Calculated properties

compound, space group, system, experiment, theory, remark, average volume per atom [Å³/atom]
BaSrTi2O6, P4mm, +1.6% uniaxial strain along [110], -, rigid-ion Morse (force field), doubtful, 12.5
trigonal zirconium titanate, P-3m1, -, -, PBE+D3(BJ), -, 12.9
cubic InIrP, F-43m, -, -, PET-MAD-S 1.6 (machine-learned potential), -, 18.5
MnFeNi2, Pmmm, -, -, SevenNet-l3i5 (machine-learned potential), -, 11.3
orthorhombic Ge2SiC, Pmm2, under uniaxial strain of +2% in the [010] direction, -, r²SCAN, -, 16.1
hexagonal gallium nitride, P63/mmc, -, GaN (P63mc): volume 11.52 Å³/atom (diffraction), GGA-PBE, -, 10.0
monoclinic Al6AsP2Sb3, Cm, under uniaxial strain of -0.8% in the [001] direction, -, PET-OMAD-S (machine-learned potential), -, 24.9
K3NaCr2O8, P-3m1, -, volume 15.97 Å³/atom (diffraction), SevenNet-0 (machine-learned potential), -, 16.8
LuYAl2O6, Fm-3m, -, -, PET-OMat-S+D3(BJ) (machine-learned potential), -, 9.9
B3NP2, P3m1, -0.75% uniaxial strain along [11-20], -, GGA-PBE, -, 9.8
wurtzite boron nitride, -, -, BN (F-43m): volume 5.91 Å³/atom (diffraction), GGA-PBE, -, 6.0
cubic YSi3, Pm-3m, at 10 GPa, -, GGA-PBEsol, -, 15.7
gamma-nickel, -, -, volume 10.94 Å³/atom (diffraction), PET-OMat-S (machine-learned potential), -, 10.8
trigonal In2LaN3, P-3m1, -, -, PET-OMat-S (machine-learned potential), -, 14.8
trigonal WTiS3Se, P3m1, -, -, GFN1-xTB (tight binding), -, 17.3
trigonal Mn2PBr, P3m1, -, -, optB88-vdW, -, 21.6
SnGe, P3m1, -, -, GGA-PBEsol, -, 29.0
rhombohedral Ga3In2P5, R3m, at 4 GPa, -, GFN1-xTB (tight binding), -, 22.5
tetragonal Ni2HfSi2, I4/mmm, under uniaxial strain of +1% in the [001] direction, -, RPBE, -, 13.9
monoclinic V2TiWO8, P2/m, at 8 GPa, -, GGA-PBE, -, 10.3
hexagonal SnPtLu, P-62m, -, -, PET-MAD-S 1.6 (machine-learned potential), -, 20.7
orthorhombic Al2Cd3Pd3, Pmm2, -, -, GGA-PBE, -, 17.3
Fe2Co3Ni3, P-4m2, -, -, GGA-PBEsol, -, 10.6
rocksalt rubidium fluoride, Fm-3m, -3% biaxial strain parallel to (110), unstrained RbF (Fm-3m): volume 22.43 Å³/atom (diffraction), RPBE+D3, -, 24.6